DFT results

At the r²SCAN level, KCdSbCl6 (space group P312) (-3% biaxial strain in the (0001) plane) shows a static permittivity of 11.4.

According to DFT-LDA, B2 CoAl (space group Pm-3m) has a density of states within about 0.2 eV of the Fermi level of 0.465 states/eV per atom and a mean Fermi velocity of 3.228 10⁵ m/s.

According to r2SCAN+rVV10, GeIr (space group P4/nmm) has a volume of 15.0 Å³ per atom. Measurements on GeIr (Pnma) find a volume of 15.37 Å³/atom (diffraction).

According to N12, L10 AuCu (space group P4/mmm) (-1.6% uniaxial strain along [001]) has a calculated band gap of 0.00 eV.

According to r²SCAN, Ag5AsBa2SSe5 (space group Cm) has a volume of 24.9 Å³ per atom.

According to r²SCAN, orthorhombic InO4V (+1.5% biaxial strain parallel to (100)) has a lattice constant a of 5.687 Å, a lattice constant b of 8.651 Å, a lattice constant c of 6.744 Å, a density of 4.599 g/cm³, a mean distance to the nearest neighbour of 1.778 Å and a shortest distance from O to its first shell of neighbours of 1.660 Å. In the lab, InO4V (Cmcm) shows a = 5.758, b = 8.53, c = 6.587 Å (powder X-ray diffraction, on the paper's own axes). In the lab, unstrained InO4V (phase not stated) shows a density of 4.61 g/cm³ (crystalline phase).

According to GGA-PBEsol, NbRuSi (space group I4mm) has an energy of formation of -0.58 eV per atom.

At the GGA-PBEsol level, Cd7S5Te2 (space group R3m) (remark: without LO-TO splitting) shows a top optical phonon of 288 cm⁻¹.